Simulation summary

formula; symmetry; system; functional; remark; result; experiment
LaAlPAs; No. 25; -; PET-MAD-S 1.6 (machine-learned potential); without LO-TO splitting; top zone-centre optical mode 403 cm^-1; -
GeSi7C8; No. 156; -; PBE; -; "unit-cell parameter a 3.113 angstrom; cell length c 20.40 angstrom; density 3.543 g cm⁻³; mean NN distance 1.902 angstrom; shortest bond length from Si to its first coordination sphere 1.893 angstrom; longest Si bond length in the first coordination shell 1.906 angstrom"; -
Ga5Te3S2; No. 139; -; PBEsol; -; cell volume per atom 22 A^3/atom; -
Ce3Hg; No. 139; -; MACE-MPA-0 (machine-learned potential); -; E_f -0.1 eV atom⁻¹; -
HgSbSeS2; -; two-dimensional (2D) nanosheet; LDA; -; calculated smallest valence-to-conduction band gap at the same k-point 0.966 eV; -
NaMnP; No. 129; -; r2SCAN; doubtful; cell volume per atom 17 A^3/atom; -
Rb2OsBr6; No. 225; -; HSEsol; -; calculated E_gap 0.0 eV; -
TaW3; No. 40; [001] axis strained uniaxially by +2.25%; PBE; -; "density of states N(E) averaged over approximately EF ± 0.2 eV 0.644 states/eV per atom; energy relative to the unstrained structure 5.454 meV/atom; stress along the uniaxial loading direction (positive for tension) 4.858 GPa"; -
Ga2TeSe; P-6m2; P-6m2 order with 35% unlike pairs; LDA; doubtful: it includes the strain energy of another functional's geometry; E_f -0.4 eV atom⁻¹; -
Pd4FePt3; No. 139; -; PBEsol; -; highest spin magnetic moment among all atomic sites 3.355 μ_B; -
InAlSb2; P3m1; +1.2% biaxial strain in the (0001) plane; SevenNet-0 (machine-learned potential); -; lowest zone-center optical phonon frequency (negative if imaginary) 46.34 cm^-1; -
TaSi3C4; P3m1; -; PET-MAD-S 1.6 (machine-learned potential); -; cell volume per atom 11 A^3/atom; -
orthorhombic chromium(III) vanadate; No. 63; [001] axis strained uniaxially by -1.5%; SCAN; -; electron effective mass m* 1.12 m_0; -
Pt (platinum); -; -; PBE; -; stiffness matrix element C44 62.69 GPa; C44 73.4 GPa (single crystal, 300 K, inelastic X-ray scattering)
MoWS4; No. 187; biaxially strained by +1.6% in the (0001) plane, cell otherwise fixed; rev-vdW-DF2; -; "mean NN distance 2.425 angstrom; shortest bond length from W to its first coordination sphere 2.427 angstrom; longest W bond length in the first coordination shell 2.427 angstrom"; -
La2FeGaO6; No. 148; -; CHGNet 0.3.0 (machine-learned potential); not the ground state; lowest zone-center optical phonon frequency (negative if imaginary) -27.78 cm^-1; -
VMoS3Se; P3m1; -; PBE+D3(BJ); -; calculated E_gap 0.0 eV; -
Co3Au; No. 221; -; AM05; -; cell volume per atom 12 A^3/atom; -
ZnO; F-43m; -; RPBE; -; calculated smallest valence-to-conduction band gap at the same k-point 0.943 eV; band gap 3.27 eV (zinc blende)
CsCl-type RuSi; Pm-3m; at 6 GPa; PET-MAD-S 1.6 (machine-learned potential); without LO-TO splitting; top zone-centre optical mode 268 cm^-1; -
CaYAsS; No. 123; -; PBEsol; -; bulk modulus B0 72 GPa; -
In3B2P2As3; No. 160; -; PBEsol; -; cell volume per atom 21 A^3/atom; -
Ba4Hf3ZrS12; No. 2; [001] axis strained uniaxially by -2%; r2SCAN; -; "unit-cell parameter a 7.073 angstrom; cell length b 7.079 angstrom; cell length c 9.766 angstrom; density 5.300 g cm⁻³; mean NN distance 2.633 angstrom; shortest bond length from Ba to its first coordination sphere 3.133 angstrom"; -
Cd4SSe2Te; P3m1; +0.75% biaxial strain in the (0001) plane; Stillinger-Weber (force field); -; "energy relative to the unstrained structure 1.010 meV/atom; direction-averaged in-plane stress σip (positive for tension) 0.753 GPa"; -